DFT results

## Sr₄CoNbO₈ in Cmmm, #65
HSE06 hybrid DFT results
computed band gap: 3.68 eV

## ordered MgSn₀.₅Ge₀.₅N₂ in Pc, #7
HSE06 hybrid DFT results
computed band gap: 3.05 eV

## Ba₈Mn₈O₂₃ in Amm2, #38
r2SCAN+U results
computed band gap: 2.27 eV

## Cu₄ZrSe₄ in P4̄3m, #215
HSE06 hybrid DFT results
computed band gap: 2.47 eV

## Sr4V4O11 in C2/c
HSE06 hybrid DFT results
computed band gap: 1.68 eV

## K4BaSb2 in R-3m
HSE06 hybrid DFT results
computed band gap: 1.36 eV

## Fe₅Al₄Si in P4/mmm, #123
revTPSS results
computed band gap: 0.00 eV

## chalcopyrite cadmium silicon arsenide in I4̄2d, #122
G0W0 with spin-orbit coupling results
computed band gap: 1.53 eV
measured: band gap = 1.6 eV

## L12 TiPt₃ in Pm3̄m, #221
r2SCAN meta-GGA results
computed band gap: 0.00 eV

## SrAl₂As₂O₇ in R32, #155
r2SCAN meta-GGA results
computed band gap: 4.78 eV

## Sb2SiTe4 in R-3m
HSE06 hybrid DFT results
computed band gap: 0.39 eV

## ThOs₂Ge₂ in I4/mmm, #139
r2SCAN meta-GGA results
computed band gap: 0.00 eV

## Fe₃IrSi₄ in R3, #146
r2SCAN meta-GGA results
computed band gap: 0.00 eV

## Ca₃GaAs₃ in Pnma, #62
HSE06 hybrid DFT results
computed band gap: 1.02 eV

## CaZn₂O₃ in Immm, #71
HSE06 hybrid DFT results
computed band gap: 3.00 eV

## NbBeH in Cmcm, #63, non-spin-polarized
r2SCAN meta-GGA results
computed band gap: 0.00 eV

## Ag₂ZnSiTe₄ in I4̄, #82
G0W0 with spin-orbit coupling results
computed band gap: 1.51 eV

## Nd₂Ti₃O₈Br₂ in Pbcn, #60
HSE06 hybrid DFT results
remark: 4f levels left out
computed band gap: 3.94 eV

## Ti₅S₈ in C2/m, #12
r2SCAN meta-GGA results
computed band gap: 0.00 eV

## Li₃PaSe₄ in P2/c, #13
r2SCAN meta-GGA results
computed band gap: 1.58 eV

## Si₂Se in Cmcm, #63
r2SCANh results
computed band gap: 0.59 eV

## PtSi3P2 in P1
GW (G₀W₀@HSE06) results
computed band gap: 1.19 eV

## Ga2S3 in R-3c
HSE06 hybrid DFT results
computed band gap: 1.58 eV
measured: Ga2S3 (Cc): band gap = 3.2 eV

## SbSiTe3 in R-3
an optimally tuned hybrid with spin-orbit coupling results
computed band gap: 0.60 eV
measured: band gap = 0.6 eV (powder, optical absorption edge)